Experimentally, unstrained ThGa2 (Cc type, tetragonal, I41/amd) has a band gap of 0 eV (a metal, no gap).
Q: What does r2SCAN give for ThGa2 (space group P6/mmm) (+1.5% biaxial strain in the (0001) plane, other dimensions held)?
A: The theoretical energy gap is 0.00 eV.

Task: estimate the PBE result for Ga₂CS (space group R3m) (-2% uniaxial deformation along [0001]).
Answer: harmonic mean of the directional hole effective masses 0.283 m_e, E_strained − E_unstrained 2.353 meV/atom and stress along the uniaxial loading direction (positive for tension) -2.357 GPa

Q: What does r2SCAN give for Cs₃TaO₈ (space group I4̄2m)?
A: The atomic volume is 19.1 Å³ per atom.

Q: What does PBE give for Pt5InPb (space group P4/mmm)?
A: The heat of formation is -0.19 eV/atom.

Q: What does PBEsol give for NaCl-type sodium bromide ((001) plane strained biaxially by -1.2%)?
A: The harmonic mean of the directional hole effective masses is 0.939 m_e, the E_strained − E_unstrained is 1.291 meV/atom and the average in-plane normal stress (+ tensile, − compressive) is -0.669 GPa.

In the lab, unstrained PVO4 (Cmcm) shows a volume of 10.65 Å³/atom (diffraction).
Q: What does PET-OMat-S (machine-learned potential) give for PVO₄ (space group Cmmm) ((001) plane strained biaxially by +1.2%)?
A: The atomic volume is 9.3 Å³ per atom.

Task: estimate the SevenNet-0 (machine-learned potential) result for Sn₄Ge₃Si₃ (space group R3m).
Answer: atomic volume 27.2 Å³ per atom

Q: What does PBE+rVV10L give for InGaS₂ (space group P6̄m2) ((0001) plane strained biaxially by +2%)?
A: The harmonic mean of the directional hole effective masses is 0.267 m_e.

In experiments on GeO2 (rutile, P42/mnm), the band gap is 4.6 eV.
Q: What does PBEsol give for beta-quartz germanium(IV) oxide?
A: The theoretical energy gap is 3.21 eV.

Task: estimate the rev-vdW-DF2 result for SrZrPd₄Si₄ (space group P4mm) (remark: doubtful: it includes the strain energy of another functional's geometry).
Answer: heat of formation -0.66 eV/atom

Q: What does PET-OMat-S (machine-learned potential) give for dhcp aluminium?
A: The single-crystal elastic constant C44 is 21.03 GPa.

Task: estimate the GFN1-xTB (tight binding) result for AlB5N6 (space group P-62m) (remark: doubtful).
Answer: average electron effective mass 1.22 m_e

Task: estimate the PBE result for Sc2In3YN6 (space group Cm) (remark: doubtful).
Answer: harmonic mean of the directional hole effective masses 0.793 m_e

When MoWS2Se2 (alloy, P63/mmc) is measured, the optical gap is 1.74 eV (nanostructure, UV-Vis absorbance).
Q: What does GFN1-xTB (tight binding) give for MoWS₂Se₂ (space group P3m1) (remark: doubtful: it relaxed to a cell whose proportions differ from the given one's by over 8%)?
A: The theoretical direct band gap is 0.840 eV.

Task: estimate the PET-OMAD-S+D3(BJ) (machine-learned potential) result for 2H-WSSe (space group P6₃mc) ((0001) plane strained biaxially by +2%).
Answer: E_strained − E_unstrained 12.54 meV/atom and average in-plane normal stress (+ tensile, − compressive) 5.520 GPa

Task: estimate the PBE+U result for Ba₂NiAs₂O₈ (space group C2/m).
Answer: heat of formation -2.31 eV/atom